DFT results

Bi<sub>3</sub>Sb (R3m); r2SCAN+D4; calculated energy gap 0.0 eV
BaAu<sub>2</sub>S<sub>2</sub> (I4<sub>1</sub>/amd); DFT-HSE06; calculated energy gap 2.5 eV [observed: band gap 2.49 eV]
LaCoAsH (P4/nmm); DFT-r2SCAN; calculated energy gap 0.0 eV
Nd<sub>3</sub>NSe<sub>3</sub> (Pnma); r2SCAN+D4 (remark: 4f levels left out); calculated energy gap 1.3 eV
stannite Cu<sub>2</sub>ZnSiTe<sub>4</sub>; an optimally tuned hybrid with spin-orbit coupling; calculated energy gap 1.1 eV [observed: band gap 1.47 eV (tetragonal)]
RbAsH<sub>2</sub> (Pmmn); DFT-HSE06; calculated energy gap 2.5 eV
Tl<sub>2</sub>HfSe<sub>3</sub> (P2<sub>1</sub>/m); DD-r2SCANH with spin-orbit coupling; calculated energy gap 1.1 eV
Li<sub>3</sub>Ga<sub>2</sub> (R-3m); DFT-r2SCAN; calculated energy gap 0.0 eV